Sn2SrTe3 (#164)
functional: PET-OMat-S (machine-learned potential)
volume per atom: 34.9 Å^3/atom

antiperovskite La3InN (Pm-3m)
functional: r2SCAN
ΔH_f: -1.08 eV/atom

wolframite-type NbScO4
functional: r2SCAN0
theoretical minimum direct band gap: 6.283 eV
experimental value: optical gap = 4.8 eV (from a fit with excitons, not a Tauc plot, at room temperature, by diffuse reflectance, on a powder)

Mg2AuRh (P4/mmm)
functional: PET-OMAD-S (machine-learned potential)
volume per atom: 15.6 Å^3/atom